## lithium cyanamide (No. 139)
r²SCAN results
volume: 12 Å³ per atom
observed: volume = 11.78 Å³/atom (diffraction)

## Mg3LuSc2 (No. 164)
PET-OMAD-S (machine-learned potential) results
volume: 23 Å³ per atom

## BaCd3F8 (No. 221)
DFT-LDA results
shear modulus (Hill average): 26.07 GPa
Young's modulus (Hill average): 72.37 GPa
highest zone-centre vibration of the computed cell: 408.2 cm⁻¹
Poisson's ratio (Hill average): 0.388
longitudinal speed of sound in a polycrystal: 4.783 km/s
transverse speed of sound in a polycrystal: 2.045 km/s

## Ag2BC2 (I4/mmm), on the lattice of Sc2BC2
r²SCAN results
density of states within about 0.2 eV of the Fermi level: 0.582 states/eV per atom
Drude plasma energy (mean over directions): 5.251 eV
Drude plasma energy (in the basal plane): 5.850 eV
Drude plasma energy (along c): 3.778 eV
resistivity times mean free path, ρλ (mean over directions): 8.756 10⁻¹⁶ Ω m²
resistivity times mean free path, ρλ (in the basal plane): 7.705 10⁻¹⁶ Ω m²

## MgHgS2 (No. 115), uniaxial strain ∥ [001]: -3%
MS2 results
hole mass (harmonic mean over directions): 0.423 m_e
energy relative to the unstrained cell: 1.660 meV/atom
uniaxial stress, positive in tension: -0.657 GPa

## LiGa (No. 227)
GGA-PBEsol results
longitudinal speed of sound in a polycrystal: 4.555 km/s
transverse speed of sound in a polycrystal: 2.708 km/s
elastic Debye temperature: 365.6 K

## anti-CdI2-type dititanium oxide
DFT-LDA results
calculated band gap: 0.0 eV

## Ga2AlN3 (P3m1), +1% biaxial strain in the (0001) plane
GGA-PBEsol results
lowest optical phonon at the zone centre (negative if imaginary): 123.8 cm⁻¹
mean lattice thermal conductivity at 300 K: 115.0 W/(m K)
lattice thermal conductivity across the c axis at 300 K: 129.8 W/(m K)
lattice thermal conductivity along the c axis at 300 K: 85.18 W/(m K)
mean lattice thermal conductivity at 300 K with a single isotope of each element: 126.3 W/(m K)

## zincblende aluminum phosphide
SCAN results
calculated band gap: 1.9 eV
observed: band gap = 2.45 eV (zincblende, 298 K, indirect)

## lithium iodide (No. 225), at p = 1 GPa
PBE0@PBE results
calculated band gap: 6.0 eV
observed: LiI (NaCl structure, Fm-3m) at ambient pressure: band gap = 6.1 eV

## Mg8PbSi3 (Pm-3m)
GGA-PBEsol results
shear modulus (Hill average): 37.79 GPa
Young's modulus (Hill average): 91.24 GPa
highest zone-centre vibration of the computed cell: 325.7 cm⁻¹
energy of mixing from Mg2Pb and Mg2Si in the Fm-3m structure: 18.58 meV/atom
Poisson's ratio (Hill average): 0.207
longitudinal speed of sound in a polycrystal: 5.830 km/s

## B2 ruthenium aluminide (No. 221), applied [110]–[001] shear of +4.5%
r²SCAN results
resistivity at 300 K: 7 μΩ cm
observed: unstrained RuAl (Pm-3m): resistivity = 14.3 μΩ cm (polycrystal, 300 K, van der Pauw)

## rocksalt strontium sulfide, uniaxial strain ∥ [111]: +1.2%
r²SCAN results
volume: 28 Å³ per atom
observed: unstrained SrS (Fm-3m): volume = 27.26 Å³/atom (diffraction)

## Rb3KCl4 (No. 221)
GGA-PBEsol results
shear modulus (Hill average): 8.70 GPa
Young's modulus (Hill average): 22.31 GPa
highest zone-centre vibration of the computed cell: 133.0 cm⁻¹
energy of mixing from KCl and RbCl in the Fm-3m structure: 5.723 meV/atom
Poisson's ratio (Hill average): 0.282
longitudinal speed of sound in a polycrystal: 3.278 km/s
observed: K0.25Rb0.75Cl (alloy, rock salt, Fm-3m): shear modulus = 7.92 GPa (300 K, Hill average from single-crystal stiffnesses, resonance), Poisson's ratio = 0.293 (300 K, Hill average from single-crystal stiffnesses, resonance), longitudinal speed of sound = 3.203 km/s (300 K, Hill average from single-crystal stiffnesses, resonance)

## GaScInN3 (No. 107)
PW91 results
remark: doubtful
hole mass (harmonic mean over directions): 0.586 m_e

## boron nitride (No. 216), +1% biaxial strain parallel to (111)
non-SCC DFTB (tight binding) results
hole mass (harmonic mean over directions): 0.641 m_e
energy relative to the unstrained cell: 2.774 meV/atom
mean in-plane stress, positive in tension: 6.816 GPa

## InGaPAs (No. 160)
DFT-LDA results
volume: 23 Å³ per atom

## tiemannite (mercury selenide)
GGA-PBEsol results
volume: 29 Å³ per atom
observed: volume = 28.15 Å³/atom (diffraction)

## rocksalt hafnium nitride (No. 225), -1.2% biaxial strain parallel to (110)
PET-OMAD-S (machine-learned potential) results
energy relative to the unstrained cell: 5.314 meV/atom
mean in-plane stress, positive in tension: -6.196 GPa

## zincblende SiGe, ε_biax = -2.4% in the (001) plane, all other strains zero
GGA-PBEsol results
lowest optical phonon at the zone centre (negative if imaginary): 428.8 cm⁻¹

## SrPb3F8 (Pm-3m)
GGA-PBEsol results
static permittivity: 22

## Nb3In (Pm-3n)
GGA-PBEsol results
volume: 18 Å³ per atom
observed: volume = 18.64 Å³/atom (diffraction)

## Hf2Au (No. 139)
r²SCAN results
volume: 20 Å³ per atom
observed: volume = 20.19 Å³/atom (diffraction)

## AgAu (P4/mmm)
PET-OMAD-S (machine-learned potential) results
volume: 17 Å³ per atom

## zinc silicon nitride (No. 156), ε_biax = +2% in the (10-10) plane, all other strains zero
GGA-PBEsol results
hole mass (harmonic mean over directions): 0.549 m_e
energy relative to the unstrained cell: 10.06 meV/atom
mean in-plane stress, positive in tension: 8.088 GPa

## Ti (P6/mmm), at 4 GPa
MEAM (force field) results
remark: without LO-TO splitting
top optical phonon: 266 cm⁻¹

## BaBi3 (No. 221)
optB88-vdW results
calculated band gap: 0.0 eV

## Pt2Si (I4/mmm), at 5 GPa
optB88-vdW results
density of states within about 0.2 eV of the Fermi level: 0.255 states/eV per atom
mean Fermi velocity: 10.39 10⁵ m/s

## platinum(II) sulfide (No. 131), uniaxial strain ∥ [001]: -2.25%
revTPSS results
remark: doubtful
hole mass (harmonic mean over directions): 0.371 m_e

## 3C-silicon carbide (No. 216), uniaxial strain ∥ [001]: -1%
GGA-PBEsol results
hole mass (harmonic mean over directions): 0.492 m_e
shear modulus (Hill average): 188.0 GPa
Young's modulus (Hill average): 441.5 GPa
energy relative to the unstrained cell: 1.068 meV/atom
uniaxial stress, positive in tension: -3.127 GPa
observed: unstrained SiC (3C, F-43m): hole mass = 0.45 m_e; unstrained SiC (zinc blende (3C, beta), F-43m): shear modulus = 192 GPa (quoted earlier experiment); unstrained SiC (β, zincblende, F-43m): Young's modulus = 480 GPa

## wurtzite CdSe (P63mc)
Stillinger-Weber (force field) results
elastic constant C44: 28.93 GPa
Poisson's ratio (Hill average): 0.255
longitudinal speed of sound in a polycrystal: 4.074 km/s
transverse speed of sound in a polycrystal: 2.335 km/s
elastic Debye temperature: 255.3 K
observed: C44 = 13 GPa (hexagonal, 298 K, ultrasound), Poisson's ratio = 0.37, longitudinal speed of sound = 3.57 km/s (single crystal, low temperature, resonant Brillouin scattering), transverse speed of sound = 1.54 km/s (300 K), Debye temperature = 180 K

## Cu (Fm-3m)
AM05 results
volume: 11 Å³ per atom
observed: volume = 11.49 Å³/atom (180 K, diffraction)